Calculated properties

Compound  Space group  System  measured  Functional  Result
LiPd2Cu2  No. 38  -  -  r2SCAN  plasma energy ħω_p (r2SCAN) 5.40 eV; line resistivity at 8 nm linewidth and 300 K (square cross-section, r2SCAN) 20.6 micro-ohm cm; Ziman resistivity ρ_e-ph at T = 77 K (r²SCAN) 0.77 micro-ohm cm; Drude mean free time of electrons at 300 K from the r2SCAN functional 38.8 fs; r2SCAN relative temperature coefficient of the electron-phonon resistivity, d(ln ρ)/dT, at 300 K 0.360 % per K; resistivity anisotropy ρ_max/ρ_min (r2SCAN) 1.12
V3MoN4  Fmm2  -  -  r2SCAN  plasma energy ħω_p (r2SCAN) 3.44 eV; line resistivity at 8 nm linewidth and 300 K (square cross-section, r2SCAN) 14.3 micro-ohm cm; ρ_ph(77 K) from Ziman's resistivity formula 0.29 micro-ohm cm; Drude mean free time of electrons at 300 K from the r2SCAN functional 37.2 fs; r2SCAN relative temperature coefficient of the electron-phonon resistivity, d(ln ρ)/dT, at 300 K 0.518 % per K; resistivity anisotropy ρ_max/ρ_min (r2SCAN) 1.47
Mg2Ni9Ga8  No. 87  -  -  r2SCAN  plasma energy ħω_p (r2SCAN) 4.82 eV; line resistivity at 8 nm linewidth and 300 K (square cross-section, r2SCAN) 24.5 micro-ohm cm; Ziman resistivity ρ_e-ph at T = 77 K (r²SCAN) 3.25 micro-ohm cm; Drude mean free time of electrons at 300 K from the r2SCAN functional 11.4 fs; r2SCAN relative temperature coefficient of the electron-phonon resistivity, d(ln ρ)/dT, at 300 K 0.356 % per K; resistivity anisotropy ρ_max/ρ_min 1.31
HfZr5C6  No. 12  -  -  r2SCAN  plasma energy ħω_p (r2SCAN) 3.29 eV; line resistivity at 8 nm linewidth and 300 K (square cross-section, r2SCAN) 57.9 micro-ohm cm; Ziman resistivity ρ_e-ph at T = 77 K (r²SCAN) 0.95 micro-ohm cm; Drude mean free time of electrons at 300 K from the r2SCAN functional 26.0 fs; r2SCAN relative temperature coefficient of the electron-phonon resistivity, d(ln ρ)/dT, at 300 K 0.505 % per K; resistivity anisotropy ρ_max/ρ_min 1.00
Cs6SBr  No. 12  -  -  r2SCAN  plasma energy ħω_p (r2SCAN) 1.92 eV; line resistivity at 8 nm linewidth and 300 K (square cross-section, r2SCAN) 69.5 micro-ohm cm; Ziman resistivity ρ_e-ph at T = 77 K (r²SCAN) 9.60 micro-ohm cm; Drude mean free time of electrons at 300 K from the r2SCAN functional 33.0 fs; r2SCAN relative temperature coefficient of the electron-phonon resistivity, d(ln ρ)/dT, at 300 K 0.337 % per K; resistivity anisotropy ρ_max/ρ_min 2.80
D023 hafnium trialuminide  -  spin-orbit: if heavy  -  the bands' velocities (r2SCAN, with PBEsol's spin-orbit correction)  plasma energy ħω_p (r2SCAN) 4.59 eV
Pt2Al  No. 225  spin-orbit: if heavy  -  the bands' velocities (r2SCAN, with PBEsol's spin-orbit correction)  plasma energy ħω_p (r2SCAN) 7.40 eV
Ti5VC4  No. 12  -  -  r2SCAN  plasma energy ħω_p (r2SCAN) 2.67 eV; line resistivity at 8 nm linewidth and 300 K (square cross-section, r2SCAN) 74.0 micro-ohm cm; Ziman resistivity ρ_e-ph at T = 77 K (r²SCAN) 7.09 micro-ohm cm; Drude mean free time of electrons at 300 K from the r2SCAN functional 8.8 fs; temperature coefficient of the phonon-limited resistivity at 300 K 0.436 % per K; resistivity anisotropy ρ_max/ρ_min (r2SCAN) 1.94
YThH4  No. 123  spin-orbit: if heavy  -  the bands' velocities (r2SCAN, with PBEsol's spin-orbit correction)  plasma energy ħω_p (r2SCAN) 3.80 eV
Pd2Cu3  No. 83  -  -  r2SCAN  plasma energy ħω_p (r2SCAN) 5.74 eV; line resistivity at 8 nm linewidth and 300 K (square cross-section, r2SCAN) 22.8 micro-ohm cm; Ziman resistivity ρ_e-ph at T = 77 K (r²SCAN) 0.45 micro-ohm cm; Drude mean free time of electrons at 300 K from the r2SCAN functional 57.3 fs; r2SCAN relative temperature coefficient of the electron-phonon resistivity, d(ln ρ)/dT, at 300 K 0.357 % per K; resistivity anisotropy ρ_max/ρ_min (r2SCAN) 1.04
Hf2AlC MAX phase  P63/mmc  -  -  the bands' velocities (r2SCAN, with PBEsol's spin-orbit correction)  plasma energy ħω_p (r2SCAN) 4.22 eV
NiTe (nickel monotelluride)  No. 160  spin-orbit: if heavy  -  the bands' velocities (r2SCAN, with PBEsol's spin-orbit correction)  plasma energy ħω_p (r2SCAN) 3.62 eV
Hf4Si3AsTe4  No. 25  -  -  r2SCAN  plasma energy ħω_p (r2SCAN) 3.31 eV; line resistivity at 8 nm linewidth and 300 K (square cross-section, r2SCAN) 29.8 micro-ohm cm; Ziman resistivity ρ_e-ph at T = 77 K (r²SCAN) 2.36 micro-ohm cm; Drude mean free time of electrons at 300 K from the r2SCAN functional 25.0 fs; r2SCAN relative temperature coefficient of the electron-phonon resistivity, d(ln ρ)/dT, at 300 K 0.385 % per K; resistivity anisotropy ρ_max/ρ_min (r2SCAN) 21.71
MgNi4As2  No. 136  -  -  r2SCAN  plasma energy ħω_p (r2SCAN) 3.61 eV; line resistivity at 8 nm linewidth and 300 K (square cross-section, r2SCAN) 32.7 micro-ohm cm; Ziman resistivity ρ_e-ph at T = 77 K (r²SCAN) 4.94 micro-ohm cm; Drude mean free time of electrons at 300 K from the r2SCAN functional 12.2 fs; temperature coefficient of the phonon-limited resistivity at 300 K 0.361 % per K; resistivity anisotropy ρ_max/ρ_min (r2SCAN) 1.67
SmOs4B4  No. 86  -  -  r2SCAN  plasma energy ħω_p (r2SCAN) 2.11 eV; line resistivity at 8 nm linewidth and 300 K (square cross-section, r2SCAN) 245.6 micro-ohm cm; Ziman resistivity ρ_e-ph at T = 77 K (r²SCAN) 31.46 micro-ohm cm; Drude mean free time of electrons at 300 K from the r2SCAN functional 4.9 fs; temperature coefficient of the phonon-limited resistivity at 300 K 0.394 % per K; resistivity anisotropy ρ_max/ρ_min (r2SCAN) 1.06
Dy2PbN  No. 194  -  -  r2SCAN  plasma energy ħω_p (r2SCAN) 3.94 eV; line resistivity at 8 nm linewidth and 300 K (square cross-section, r2SCAN) 33.4 micro-ohm cm; Ziman resistivity ρ_e-ph at T = 77 K (r²SCAN) 4.56 micro-ohm cm; Drude mean free time of electrons at 300 K from the r2SCAN functional 12.0 fs; r2SCAN relative temperature coefficient of the electron-phonon resistivity, d(ln ρ)/dT, at 300 K 0.368 % per K; resistivity anisotropy ρ_max/ρ_min (r2SCAN) 5.97
In3SnO6  No. 148  -  -  r2SCAN  plasma energy ħω_p (r2SCAN) 3.54 eV; line resistivity at 8 nm linewidth and 300 K (square cross-section, r2SCAN) 56.6 micro-ohm cm; Ziman resistivity ρ_e-ph at T = 77 K (r²SCAN) 0.86 micro-ohm cm; Drude mean free time of electrons at 300 K from the r2SCAN functional 23.1 fs; r2SCAN relative temperature coefficient of the electron-phonon resistivity, d(ln ρ)/dT, at 300 K 0.478 % per K; resistivity anisotropy ρ_max/ρ_min (r2SCAN) 1.02
Cu2ZnBeTe4  No. 121  spin-orbit: if heavy  -  the bands' velocities (r2SCAN, with PBEsol's spin-orbit correction)  plasma energy ħω_p (r2SCAN) 3.35 eV
C49 HfSi2  Cmcm  spin-orbit: if heavy  plasma energy = 1.5 eV (Drude parameters from optical data collated by Nava et al.)  the bands' velocities (r2SCAN, with PBEsol's spin-orbit correction)  plasma energy ħω_p (r2SCAN) 3.85 eV